Task: estimate the r2SCAN result for Hf₂NbCN₂ (I4/mmm, tetragonal).
Answer: V/N 12 Å^3/atom

Measurements on ZnMoO4 (P-1) at ambient pressure find a volume of 14.27 Å³/atom (diffraction).
Task: estimate the B1WC result for ZnMoO4 (I41/a) (at 8 GPa).
Answer: V/N 10 Å^3/atom

Task: estimate the Stillinger-Weber (force field) result for CdZnSeTe (R3m) (+1.6% biaxial strain in the (10-10) plane).
Answer: V/N 29 Å^3/atom

Q: What does PET-OMAD-S (machine-learned potential) give for the W-Nb-Mo compound W₈NbMo (P1̄, triclinic)?
A: The V/N is 16 Å^3/atom.

Task: estimate the PET-OMat-S+D3(BJ) (machine-learned potential) result for CsInBr3 (Imm2).
Answer: V/N 44 Å^3/atom

Q: What does HSE06 give for calcium zinc phosphide (CaZnP) (C2/m, monoclinic)?
A: The V/N is 21 Å^3/atom.

Q: What does r2SCAN give for AgCuCdGeSe4 (I-4)?
A: The V/N is 25 Å^3/atom.

Q: What does PBEsol give for gold gallium aluminum oxide (Au₂GaAlO₄) (Pnnm, orthorhombic)?
A: The V/N is 12 Å^3/atom.

Task: estimate the HISS result for the W-Au compound WAu₄ (R3̄m, rhombohedral).
Answer: V/N 17 Å^3/atom

Task: estimate the PET-OMAD-S (machine-learned potential) result for strontium magnesium germanide (SrMgGe) (Pnma, orthorhombic).
Answer: V/N 25 Å^3/atom

Measurements on unstrained InSb (F-43m) find a volume of 33.98 Å³/atom (diffraction).
Task: estimate the r2SCAN result for wurtzite InSb (P6₃mc, hexagonal) (uniaxially strained by +0.75% along [0001]).
Answer: V/N 35 Å^3/atom

As measured, unstrained NaInSe2 (R-3m) has a volume of 23.79 Å³/atom (diffraction).
Q: What does PET-OMat-S (machine-learned potential) give for sodium indium selenide (NaInSe₂) (P3̄m1, trigonal) (biaxial ε∥ = -3%, (0001) plane)?
A: The V/N is 24 Å^3/atom.

Task: estimate the Stillinger-Weber (force field) result for Cd₄Zn₂SeS₃Te₂ (C2, monoclinic) (biaxial ε∥ = -1.5%, (001) plane).
Answer: V/N 26 Å^3/atom

Task: estimate the PBEsol result for MgCdSSe (P3m1, trigonal) (biaxial ε∥ = -1%, (0001) plane).
Answer: V/N 25 Å^3/atom

Task: estimate the r2SCAN result for the Ag-Pt compound AgPt₅ (C2/m, monoclinic).
Answer: V/N 16 Å^3/atom

Task: estimate the HISS result for strontium calcium gallium arsenide (SrCa₅Ga₄As₈) (C2, monoclinic).
Answer: V/N 25 Å^3/atom

Task: estimate the PBEsol result for the Pt-Al-Ga compound Pt₄AlGa₃ (Im3̄m, cubic).
Answer: V/N 15 Å^3/atom

Task: estimate the rev-vdW-DF2 result for Zn₄Se₃Te (Cm, monoclinic).
Answer: V/N 25 Å^3/atom

Task: estimate the PBEsol result for the Nb-Al compound NbAl₂ (P6/mmm, hexagonal).
Answer: V/N 16 Å^3/atom

Task: estimate the AM05 result for the Ti-Pd-Zn-In compound TiPdZnIn (F4̄3m, cubic).
Answer: V/N 16 Å^3/atom

Q: What does HISS+SOC give for the V-Pd compound VPd (P4/mmm, tetragonal)?
A: The V/N is 14 Å^3/atom.

Task: estimate the PBEsol result for GeSi₇ (P3m1, trigonal) (biaxial ε∥ = -1%, (101̄0) plane).
Answer: V/N 20 Å^3/atom

Q: What does PBEsol give for Sc3PS2 (Immm)?
A: The V/N is 17 Å^3/atom.

Task: estimate the BEEF-vdW result for the Cd-Nb-Ni compound CdNbNi₂ (P4/mmm, tetragonal).
Answer: V/N 15 Å^3/atom

Task: estimate the SOGGA result for the Cd-Ag compound Cd₃Ag (Cmmm, orthorhombic).
Answer: V/N 19 Å^3/atom

Q: What does LDA give for LiNbO3-type ZnTiO₃ (biaxial ε∥ = -3%, (0001) plane)?
A: The V/N is 10 Å^3/atom.

Task: estimate the PBEsol result for In₄Ga₂P₅As (P3m1, trigonal).
Answer: V/N 24 Å^3/atom

Task: estimate the r2SCAN+rVV10 result for Ca₅Sb₂OTe (P4/mmm, tetragonal).
Answer: V/N 27 Å^3/atom

Q: What does HSE06 give for zinc yttrium fluoride (ZnY₂F₈) (C2/m, monoclinic)?
A: The V/N is 13 Å^3/atom.

Task: estimate the PBEsol+D3 result for B₂AsSb (P4̄m2, tetragonal) (uniaxially strained by -2.25% along [001]).
Answer: V/N 16 Å^3/atom

Task: estimate the optPBE-vdW result for CGe₂Si₅ (R3m, rhombohedral).
Answer: V/N 19 Å^3/atom

Q: What does SevenNet-l3i5 (machine-learned potential) give for Y₂HfNiCu₂Al₃ (Amm2, orthorhombic)?
A: The V/N is 18 Å^3/atom.